SiSSe [P1, no. 1], P_Se defect (site 1 of 4), P doping level: 25%; HSE06@PBE (remark: doubtful); calculated widest gap near the Fermi level: 1.306 eV
MgZn2O3 [P3m1, no. 156]; HSEsol; calculated widest gap near the Fermi level: 2.743 eV; calculated gap between filled and empty levels: 2.743 eV [measured: MgZn2O3 (alloy, P63mc): band gap = 3.99 eV (film, optical transmission)]
K2WO4 (potassium tungstate) [P-1, no. 2], Mo_W defect, substituted fraction x = 1/4; HSE06@PBE; calculated widest gap near the Fermi level: 6.233 eV; calculated gap between filled and empty levels: 6.233 eV
GaAlO3 [Cm], Sn substituting for Ga (6-fold site), 25% Sn; GGA-PBEsol; calculated widest gap near the Fermi level: 2.230 eV; calculated gap between filled and empty levels: 0.000 eV [measured: GaAlO3 (alloy, R-3c): band gap = 6.45 eV (film, XPS energy-loss onset)]
ZrO2 (zirconia) [Ccce, no. 68], N_O defect, 6.25% N-doped, under -3.6% (110) epitaxial strain; GGA-PBE; calculated widest gap near the Fermi level: 2.465 eV; calculated gap between filled and empty levels: 0.351 eV [measured: undoped ZrO2 (phase not stated): band gap = 5.8 eV]
Ga3BAs4 [P-43m, no. 215], neutral As_B defect, cell size N_atoms = 32; HSE06@PBE; calculated widest gap near the Fermi level: 1.004 eV; calculated gap between filled and empty levels: 1.004 eV
BaThBr6 [Pmma, no. 51], Sc_Th defect, substituted fraction x = 1/4; r²SCAN; calculated widest gap near the Fermi level: 2.434 eV; calculated gap between filled and empty levels: 0.000 eV
MoO3 (molybdenum trioxide) [Pnna, no. 52]; HSE; calculated widest gap near the Fermi level: 2.825 eV; calculated gap between filled and empty levels: 2.825 eV [measured: MoO3 (Pnma): band gap = 2.9 eV]
HfZrSi2O8 [I-4m2], N substituting for O (site 1 of 2), 12.5% N; PBE0@PBE; calculated widest gap near the Fermi level: 3.006 eV; calculated gap between filled and empty levels: 2.784 eV; net spin moment of the cell: 1 μB; largest spin moment on one atom: 0.279 μB
ordered Cd0.5Zn0.5S [P-4m2, no. 115], at a (001) biaxial strain of -1.5%; GGA-PBE; calculated widest gap near the Fermi level: 1.354 eV; calculated gap between filled and empty levels: 1.354 eV
YSc3In2N6 [Pmm2, no. 25]; LDA; calculated widest gap near the Fermi level: 0.996 eV; calculated gap between filled and empty levels: 0.996 eV
BiCuSeO [P4/nmm, no. 129]; r²SCAN; calculated widest gap near the Fermi level: 0.567 eV; calculated gap between filled and empty levels: 0.567 eV [measured: band gap = 0.8 eV (ZrSiCuAs type, indirect)]
HfSnS4 [P-3m1]; B3LYP; calculated widest gap near the Fermi level: 2.326 eV; calculated gap between filled and empty levels: 2.326 eV
ordered Hf0.5Ti0.5O2 [P-421m, no. 113], neutral Hf_Ti defect, cell size N_atoms = 24; HSE; calculated widest gap near the Fermi level: 4.115 eV; calculated gap between filled and empty levels: 4.115 eV [measured: Hf0.5Ti0.5O2 (orthorhombic, Pbcn): optical gap = 3.42 eV (film, as deposited, indirect allowed transition, XPS Hf:Ti 0.48:0.52, optical absorption)]
Sr2PdO3 [Immm, no. 71], F_O defect (next to 1 Pd), substituted fraction x = 1/15; r²SCAN; calculated widest gap near the Fermi level: 0.494 eV; calculated gap between filled and empty levels: 0.000 eV
ordered Ge2.5Si0.5N4 [Pm, no. 6], Al_Ge defect (site 3 of 5), Al doping level: 20%; mBJ; calculated widest gap near the Fermi level: 3.900 eV; calculated gap between filled and empty levels: 0.000 eV
ScGaAl2N4 [Pm, no. 6], Zr_Sc defect, +3% biaxial strain in the (010) plane ({11-20} of the parent hexagonal lattice), 1 in 4 substituted; r²SCAN; calculated widest gap near the Fermi level: 2.340 eV; calculated gap between filled and empty levels: 0.082 eV
VSeO4 [P21/c, no. 14]; HSE (remark: doubtful); calculated widest gap near the Fermi level: 3.131 eV
GaAlPAs [Pmm2, no. 25]; LDA; calculated widest gap near the Fermi level: 1.222 eV; calculated gap between filled and empty levels: 1.222 eV
Li16Nb2N8O [R-3]; RPBE; calculated widest gap near the Fermi level: 3.499 eV; calculated gap between filled and empty levels: 3.499 eV
ordered CdS0.75Se0.25 [P3m1, no. 156], Al_Cd defect (site 4 of 4), substituted fraction x = 1/16; GGA-PBE; calculated widest gap near the Fermi level: 0.851 eV; calculated gap between filled and empty levels: 0.000 eV
MnNiTi2O6 [R3, no. 146], neutral V_Mn defect, cell size N_atoms = 40; GGA-PBE; calculated widest gap near the Fermi level: 0.479 eV; calculated gap between filled and empty levels: 0.000 eV
Pb4SnS2Se3 [C2/m, no. 12], neutral V_Pb defect (site 2 of 2), cell size N_atoms = 30; r²SCAN; calculated widest gap near the Fermi level: 0.593 eV; calculated gap between filled and empty levels: 0.000 eV
BC2N [P2221, no. 17], at a (010) biaxial strain of -0.8%; PBE0; calculated widest gap near the Fermi level: 4.118 eV; calculated gap between filled and empty levels: 4.118 eV [measured: unstrained BC2N (phase not stated): band gap = 2.0 eV]
RbNa2BO3 [Pmmn, no. 59], Ge_B defect, substituted fraction x = 1/4; r²SCAN; calculated widest gap near the Fermi level: 1.889 eV; calculated gap between filled and empty levels: 1.284 eV
GeSi3 [Cmcm], P substituting for Si (next to 1 Ge and 3 Si), 1 in 24; GGA-PBEsol; calculated widest gap near the Fermi level: 0.316 eV; calculated gap between filled and empty levels: 0.000 eV
LiOH (lithium hydroxide), two-dimensional crystal; HSE03; calculated widest gap near the Fermi level: 5.109 eV; calculated gap between filled and empty levels: 5.109 eV
PbTi2SnO6 [P4mm, no. 99]; HSEsol; calculated widest gap near the Fermi level: 1.909 eV; calculated gap between filled and empty levels: 1.909 eV
HfZrO3S [Pmm2, no. 25], neutral V_S defect, cell size N_atoms = 24; GGA-PBEsol; calculated widest gap near the Fermi level: 1.622 eV; calculated gap between filled and empty levels: 0.659 eV
rhombohedral indium oxide, Ge_In defect, Ge doping level: 12.5%; GGA-PBE; calculated widest gap near the Fermi level: 0.606 eV; calculated gap between filled and empty levels: 0.000 eV [measured: undoped In2O3 (corundum (α), R-3c): optical gap = 3.7 eV]
B2PAs [P-4m2, no. 115], neutral H_i defect, cell size N_atoms = 32; HSEsol (remark: doubtful: the moment doesn't fit the electron count, so bands are partly filled on this k-mesh); calculated widest gap near the Fermi level: 0.482 eV; calculated gap between filled and empty levels: 0.000 eV; net spin moment of the cell: 0.500 μB; largest spin moment on one atom: 0.141 μB
ordered Hf0.8Zr0.2S2, As_S defect (site 3 of 3) in a sheet, As doping level: 5%; HSE (remark: doubtful: the cells may be in different spin or electronic states, so their differences needn't come from the stated change); calculated widest gap near the Fermi level: 1.148 eV